[GGA-PBEsol] Rb in Im-3m: bulk modulus = 3 GPa [lab value: bulk modulus 2.6 GPa (cubic, 298 K)]
[PET-OMat-S (machine-learned potential)] PtCu₂Al₂ in R3m: bulk modulus = 126 GPa
[SevenNet-0 (machine-learned potential)] MgZnGa₄O₈ in F-43m: bulk modulus = 161 GPa
[GGA-PBEsol] B3 AlSb, on the lattice of GaSb: bulk modulus = 59 GPa [lab value: unstrained AlSb (zincblende, F-43m): bulk modulus 57 GPa (EDXD)]
[SevenNet-0 (machine-learned potential)] Ag₂CoSn in Pm (remark: doubtful: it relaxed to a cell whose proportions differ from the given one's by over 8%): bulk modulus = 71 GPa
[revPBE] TiZrC₂ in P4/mmm: bulk modulus = 222 GPa
[PBE+D3(BJ)] MgZnCl₄ in P2/m: bulk modulus = 24 GPa
[PET-OMat-S (machine-learned potential)] GaAl₄P₅ in R3m: bulk modulus = 81 GPa
[PET-OMAD-S (machine-learned potential)] CsLuAg₈Sb₄ in C2/m: bulk modulus = 55 GPa
[GFN1-xTB (tight binding)] Ti5C2N3 in C2/m: bulk modulus = 249 GPa
[r2SCAN+D4] zinc blende BeTe: bulk modulus = 61 GPa [lab value: bulk modulus 66.8 GPa]
[SevenNet-0+D3(BJ) (machine-learned potential)] Hg₄Se₃Te in P3m1: bulk modulus = 45 GPa
[EAM (force field)] CoCu3 in C2/m: bulk modulus = 130 GPa
[GGA-PBEsol] L12 TaCo₃: bulk modulus = 274 GPa
[PET-MAD-S 1.6 (machine-learned potential)] SnBi₂Se₄ in Cmme: bulk modulus = 48 GPa
[GGA-PBE] La₂Sn in P6₃/mmc: bulk modulus = 47 GPa
[GGA-PBEsol] hexagonal WC in P-6m2: bulk modulus = 410 GPa [lab value: bulk modulus 383.8 GPa (polycrystal, ultrasonic velocities to 14 GPa)]
[PET-OMat-S (machine-learned potential)] MgGeSSe in R3m: bulk modulus = 55 GPa
[PET-OMAD-S (machine-learned potential)] SnGeSi14 in P-42m: bulk modulus = 82 GPa
[GGA-PBEsol] GaAl₂B₃Sb₆ in P3m1: bulk modulus = 68 GPa
[GGA-PBEsol] SrTiO3 in Pm-3m, on the lattice of SrMnO3: bulk modulus = 262 GPa [lab value: unstrained SrTiO3 (tausonite, Pm-3m): bulk modulus 176 GPa (powder, isothermal, static compression)]
[GGA-PBE] TaHg₃ in Pm-3m: bulk modulus = 110 GPa
[SevenNet-0 (machine-learned potential)] Cd₃Hg₃S₄Se₂ in Cm: bulk modulus = 47 GPa
[PET-OMAD-S (machine-learned potential)] MgHgSe₂ in P-4m2: bulk modulus = 48 GPa
[MACE-MPA-0+D3(BJ) (machine-learned potential)] AlNbC₂ in P6₃mc: bulk modulus = 136 GPa
[GFN1-xTB (tight binding)] zinc-blende GaAs in F-43m: bulk modulus = 56 GPa [lab value: bulk modulus 75.3 GPa (298 K, adiabatic)]
[SevenNet-0 (machine-learned potential)] LuTaS₄ in P-4m2: bulk modulus = 111 GPa
[GGA-PBE] Sc in Im-3m: bulk modulus = 53 GPa [lab value: Sc (P63/mmc): bulk modulus 56 GPa (polycrystal, 298 K)]
[MACE-MPA-0 (machine-learned potential)] LaPbAlTiO₆ in P4₂/mmc: bulk modulus = 183 GPa
[PET-OMat-S (machine-learned potential)] Li₂PbSrH₆ in P4/mmm: bulk modulus = 46 GPa
[SevenNet-l3i5 (machine-learned potential)] MnFePt₃Ni₃ in P-4m2: bulk modulus = 241 GPa
[SevenNet-l3i5 (machine-learned potential)] CaCd₂ZnO₄ in P3m1: bulk modulus = 94 GPa